Computed values

* MnPt6Ni5 in Immm: DFT-r2SCAN formation energy per atom -0.24 eV/atom
* Ga4Al4As6BiSb in Pm: DFT-PBEsol formation energy per atom -0.23 eV/atom
* MnB2 in P6/mmm, -1.2% uniaxial strain along [0001]: MACE-MPA-0 (machine-learned potential) energy relative to the unstrained structure 0.724 meV/atom, uniaxial stress σ (positive in tension) -2.758 GPa
* CaWSe4 in P2/c: DFT-PBEsol V/N 24.3 Å3/atom
* ordered Ta0.25Nb0.75B in Pm-3m: DFT-r2SCAN length of lattice vector a 4.602 angstrom, mass density 8.567 g/cm^3, average nearest-neighbor distance ⟨dNN⟩ 2.301 angstrom, shortest B nearest-neighbour distance 2.301 angstrom, distance from boron to the furthest atom in its first coordination sphere 2.301 angstrom
* W2TiMoTe8 in P3m1, -0.8% uniaxial strain along [1-100]: DFT (LDA) density of states within about 0.4 eV of the Fermi energy 0.303 states/eV per atom
* Ba3BiO in Pm-3m, +2% biaxial strain in the (111) plane: WC density of states within about 0.2 eV of the Fermi energy 0.492 states/eV per atom, energy relative to the unstrained structure 6.034 meV/atom, half-trace of the in-plane stress tensor (compression negative) 1.474 GPa
* Ni9ZnBi2 in P4/mmm: DFT-HSE06 density of states within about 0.4 eV of the Fermi energy 0.293 states/eV per atom, spin polarisation near the Fermi level -12.50 %, maximum local spin moment 0.876 μ_B
* Sc2HfIn in P4/mmm: DFT-r2SCAN V/N 22.8 Å3/atom
* C4H4N8 in P2_1/c, at 1.5 GPa: HSE06+D3 computed bandgap 3.45 eV
* Pd5AuSn3 in P63/mcm, at 7.5 GPa: DFT-HSE06 density of states within about 0.4 eV of the Fermi energy 0.239 states/eV per atom
* C7H8N4Te in P2_1, at 3 GPa: HSE06+D3 computed lowest direct bandgap 1.877 eV
* kotulskite (palladium monotelluride) in P6_3/mmc: DFT-HSE06 V/N 21.3 Å3/atom; vs expt.: volume 21.17 Å³/atom (diffraction)
* SiGe2 in C2221: GFN1-xTB (tight binding) V/N 21.6 Å3/atom
* Au4Al5 in P-1: HSE12s+SOC density of states within about 0.2 eV of the Fermi energy 0.228 states/eV per atom
* CoPd7 in Fm-3m, on the lattice of CoFe7: SevenNet-0 (machine-learned potential) G_VRH 60.38 GPa, Hill-averaged Young's modulus 170.3 GPa, single-crystal elastic constant C11 331.3 GPa, single-crystal elastic constant C12 310.0 GPa, single-crystal elastic constant C44 153.9 GPa, polycrystalline Poisson's ratio ν (Hill average) 0.410